formula, symmetry, case, theory, remark, result, experimental value
Ge2SiC, Pmm2, "+2% strain along [010], no Poisson relaxation", RPBE, -, calculated band gap 0.00 eV, -
MgCdH3F, Amm2, -, DFT (PBEsol), -, density 3.839 g/cm³; mean distance to the nearest neighbour 1.930 Å; lattice constant a 3.027 Å; lattice constant b 6.567 Å; lattice constant c 6.908 Å; mean distance from the Cd site to its first shell of neighbours 1.875 Å, -
Mn2PCl, R-3m, -, SevenNet-0 (machine-learned potential), not the ground state, bulk modulus 63 GPa, -
PtIr7Ge7Si, Cm, -, DFT (PBE), -, density of states within about 0.4 eV of the Fermi level 0.376 states/eV per atom, -
zinc-blende ZnSe, F-43m, -, Stillinger-Weber (force field), -, volume 22.8 Å³ per atom, volume = 22.55 Å³/atom (diffraction)
MnN2O6, Pa-3, -1% uniaxial strain along [111], DFT (PBEsol), -, "hole mass (harmonic mean over directions) 3.637 m_e; largest spin moment on one atom 4.488 μB; energy relative to the unstrained cell 0.276 meV/atom; uniaxial stress, positive in tension -0.415 GPa", -
Ba2ZrTiO6, Pmm2, +0.75% uniaxial strain along [001], WC, doubtful, hole mass (harmonic mean over directions) 1.264 m_e, -
alpha-LiH2N, I-4, -, GLLB-SC, -, mean electron effective mass 0.59 electron masses, -
CoGe, R-3m, -0.5% biaxial strain in the (11-20) plane, DFT (PBEsol), -, volume 12.3 Å³ per atom, -
LaBiAl2O6, P42/mcm, -, HSE06@PBE, -, calculated smallest direct gap 4.412 eV, -
silica, P6222, -, DFT (PBE), -, energy relative to the P41212 structure 11.76 meV/atom, -
Ta2RuN3, P-62m, -, DFT (PBE), -, density 12.47 g/cm³; mean distance to the nearest neighbour 2.074 Å; lattice constant a 5.174 Å; lattice constant c 2.900 Å; mean distance from the Ru site to its 3 nearest neighbours 2.035 Å, -
MoN, I4/mmm, -, optB86b-vdW, -, mean Fermi velocity 4.870 10⁵ m/s, -
SiGe, I-4m2, -, GFN1-xTB (tight binding), -, density of states within about 0.2 eV of the Fermi level 0.445 states/eV per atom; mean Fermi velocity 10.12 10⁵ m/s, -
GeSiO4, P21, (001) in-plane biaxial strain of -1.6%, rigid-ion Morse (force field), -, "mean in-plane stress, positive in tension -0.264 GPa", -
AlBN2, P-6m2, -, MACE-MPA-0+D3(BJ) (machine-learned potential), without LO-TO splitting, highest zone-center phonon frequency 1249 cm⁻¹, -
HfNiGeSi, Pm, -, PET-OMat-S (machine-learned potential), -, formation energy -0.35 eV per atom, -
CrSi2-type WAl2, -, -, SevenNet-0 (machine-learned potential), -, volume 15.5 Å³ per atom, -
YInN2, P4/mmm, -, PET-OMat-S (machine-learned potential), -, volume 14.0 Å³ per atom, -
CoRu, R-3m, lattice fixed to that of CoFe, DFT (PBE), -, net magnetic moment 0.00 μB per atom, -
Sc2Hf2Co4Ge7, I4/mmm, -, DFT (PBE), -, lattice constant a 13.22 Å; lattice constant c 5.218 Å, -
KCo2In9, P6/mmm, at 0.5 gigapascals, DFT (PBE), -, lattice constant a 8.844 Å; lattice constant c 4.271 Å; density 6.831 g/cm³; mean distance to the nearest neighbour 2.813 Å; shortest distance from In to its first shell of neighbours 2.553 Å; longest distance from In to its first shell of neighbours 3.282 Å, "KCo2In9 (P6/mmm) at ambient pressure: a = 8.791, c = 4.236 Å (293 K, diffraction)"
NbIrCoNi, Pmmm, -, DFT (PBEsol), -, lattice constant a 3.667 Å; lattice constant b 3.691 Å; lattice constant c 3.779 Å; density 13.07 g/cm³; mean distance to the nearest neighbour 2.602 Å, -
PbSnS2, -, "2D slab, biaxially strained in plane by +0.75%", RPBE, doubtful, mean electron effective mass 0.21 electron masses, -